Calculations on NiSeO₄ (Cmcm, no. 63) with r2SCAN+U yield a phonon mean free path at 50% cumulative lattice thermal conductivity at room temperature (BTE, r2SCAN+U) of 38.4 nm, a four-phonon scattering fraction for heat-carrying modes at room temperature from the Boltzmann transport equation with r2SCAN+U of 4.2 % and a relative increase in r²SCAN+U κ_ph at room temperature with isotope scattering switched off of 1.64 %. With r²SCAN, we obtain for the (001) Ca₃Al₂Si₂ surface (Immm, no. 71) a surface energy γ of 0.56 J m⁻². Calculations on Cd3PI3 (Pm) with r²SCAN yield a bulk elastic modulus of 20 GPa. Calculations on the (111) surface of AcHg6 (P4/mmm) with r²SCAN yield a surface energy γ of 0.48 J m⁻². With r2SCAN+rVV10, we obtain for Ti₅Mo₃ (C2/m, no. 12) (remark: the magnetic order is undecided) a net magnetization of 0.00 Bohr magnetons per atom. Calculations on Pr₂CuFeO₆ (P2₁/c, no. 14) with r2SCAN+U with the gap of HSE06, with independent particles yield a 248 nm k value of the film of 0.79 and a film refractive index at 248 nm of 2.39. With r²SCAN, we obtain for hcp Hf (P6₃/mmc, no. 194) a V/N of 22.3 Å3/atom. As measured, it has a volume of 22.38 Å³/atom (diffraction). Calculations on Ba3FeMoO7 (I4mm) with r2SCAN+U, with PBEsol+U's ε∞ yield a highest zone-centre vibrational frequency including the LO shift of 787 cm-1. With r²SCAN, we obtain for Pr2WC2 (P42/mnm) a rigidity modulus of 70 GPa and an E of 180 GPa. With r2SCAN's harmonic phonons, we obtain for Ag2BeSnSe4 (I-4) a zero-point renormalization of the band gap at fixed lattice parameters (r2SCAN phonons) of -43 meV and a vibrational correction to E_g at room temperature and fixed lattice constants from r2SCAN lattice dynamics of -64 meV. Calculations on Ba₆In₂O (P2₁/c, no. 14) with HSE06 yield a computed VBM–CBM gap of 0.00 eV. Calculations on Na₂ZnPtO₄ (P2/c, no. 13) (temperature: 300) with Boltzmann equation in the hybrid HSE06 yield a HSE06 lattice thermal conductivity κ_lat at room temperature, averaged over x, y and z of 6.3 W/(m·K), a lowest directional lattice thermal conductivity at room temperature from the Boltzmann transport equation with HSE06 of 4.22 W/(m·K), a HSE06 Boltzmann-transport lattice thermal conductivity anisotropy (highest/lowest direction) at room temperature of 2.20 and a mean relative phonon linewidth at room temperature (BTE, HSE06) of 2.05 %. Calculations on FeB-type HfSi with r2SCAN with the coupling to phonons yield a r2SCAN Sommerfeld coefficient of 0.98 mJ/(mol K²). Calculations on TiGe2O6 (P42/mnm) with r2SCANh yield an electronic part of the relative permittivity (ε_el) of 4.64, a lowest zone-centre optical mode frequency of 111 cm-1 and a highest zone-centre vibrational frequency including the LO shift of 857 cm-1. With r2SCANh, of the electrons alone, at long wavelengths, we obtain for C-type Lu₂O₃ a linear birefringence of 0.000 and a refraction index of 1.924. Experiment gives Lu2O3 (Ia-3) a refractive index of 1.9. Calculations on CdAl₄As₄Se (R3m, no. 160) with a fit to the RPA's screening (on r2SCAN's bands) yield a screening parameter μ of 1.17 Å⁻¹.